Calculations on trilithium arsenide (Li3As) (P6_3/mmc) with WC yield a bulk modulus of 38 GPa.
Calculations on NaTiAs (P4/nmm) with PBEsol yield a bulk modulus of 45 GPa.
With PET-OMAD-S (machine-learned potential), we obtain for ScGaN2 (R-3m) a bulk modulus of 219 GPa.
With PBEsol, we obtain for MnCo2Ga (Fm-3m) (on the lattice of MnCo2Sb) a bulk modulus of 89 GPa.
Calculations on MoCrSb4 (P2/m) with PET-OMat-S (machine-learned potential) yield a bulk modulus of 53 GPa.
Calculations on Sc3TiN4 (Pm-3m) with r2SCAN yield a bulk modulus of 232 GPa.
Calculations on Al4PAs3 (Pmm2) with PET-MAD-S 1.6+D3(BJ) (machine-learned potential) yield a bulk modulus of 73 GPa.
Calculations on B1 indium mononitride with PBEsol yield a bulk modulus of 179 GPa. Experimentally, it has a bulk modulus of 163 GPa (rock-salt, high-pressure phase, zero-pressure value, energy-dispersive XRD).
With SevenNet-l3i5 (machine-learned potential), we obtain for In5PAs2Sb2 (Imm2) a bulk modulus of 43 GPa.
With EAM (force field), we obtain for Ni2Pd (P-3m1) a bulk modulus of 144 GPa.
Calculations on Cr4Sn2CN (P-3m1) with PET-OMat-S (machine-learned potential) yield a bulk modulus of 114 GPa.
Calculations on Sc2BGe2 (I4/mmm) with SevenNet-0 (machine-learned potential) (remark: doubtful: it relaxed to a cell whose proportions differ from the given one's by over 8%) yield a bulk modulus of 65 GPa.
With PET-OMat-S (machine-learned potential), we obtain for Mn2TlS2 (I4/mmm) (remark: doubtful: it relaxed to a cell whose proportions differ from the given one's by over 8%) a bulk modulus of 34 GPa.
Calculations on GaAl2As3 (P3m1) with PBEsol yield a bulk modulus of 72 GPa.
With PBE+D3(BJ), we obtain for Mo2S3Se (P3m1) a bulk modulus of 61 GPa.
With PBE, we obtain for wurtzite beryllium monosulfide a bulk modulus of 93 GPa. Experiment gives BeS (F-43m) a bulk modulus of 105 GPa.
With AM05, we obtain for LiBiH6 (R-3) a bulk modulus of 10 GPa.
Calculations on LiYSeTe (P3m1) with PBEsol yield a bulk modulus of 40 GPa.
With PET-MAD-S 1.6 (machine-learned potential), we obtain for Sn5Ge2Si3 (R3m) a bulk modulus of 53 GPa.
With MACE-MPA-0 (machine-learned potential), we obtain for lead zirconate titanate 50/50 (Pb2ZrTiO6) (Amm2) a bulk modulus of 65 GPa. In the lab, PbZr0.5Ti0.5O3 (alloy) shows a bulk modulus of 76 GPa (ceramic, sample possibly porous).
Calculations on Ge3SSeTe (Cm) with PET-MAD-S 1.6 (machine-learned potential) yield a bulk modulus of 28 GPa.
Calculations on Ba2NbZrO6 (P4/mmm) with SevenNet-0 (machine-learned potential) yield a bulk modulus of 151 GPa.
With SevenNet-0 (machine-learned potential), we obtain for Ge11Si (P3m1) a bulk modulus of 50 GPa.
Calculations on rock-salt zirconium(III) nitride (Fm-3m) with revPBE yield a bulk modulus of 241 GPa. Experimentally, ZrN (Fm-3m) has a bulk modulus of 248 GPa.
Calculations on Cr4MoN5 (R-3m) with MACE-MPA-0 (machine-learned potential) yield a bulk modulus of 164 GPa.
Calculations on magnesium metagermanate (MgGeO3) (R-3) (on the lattice of MgTiO3) with PET-OMat-S (machine-learned potential) yield a bulk modulus of 132 GPa. As measured, MgGeO3 (ilmenite structure, R-3) has a bulk modulus of 187 GPa (isothermal, pressure derivative assumed 4, static compression).
Calculations on HfNb2CN2 (P3m1) with MACE-MPA-0 (machine-learned potential) yield a bulk modulus of 311 GPa.
Calculations on W2IrAg (Pmm2) with MACE-MPA-0 (machine-learned potential) yield a bulk modulus of 276 GPa.
With r2SCAN, we obtain for copper monoxide (CuO) (P4_2/mmc) a bulk modulus of 165 GPa.
Calculations on Pt2GeSi (P2_1) with PET-OMat-S (machine-learned potential) yield a bulk modulus of 157 GPa.
With PBE, we obtain for fluorite-type nickel disilicide a bulk modulus of 139 GPa.
Calculations on Li2VNbO6 (R-3) with PBEsol yield a bulk modulus of 149 GPa.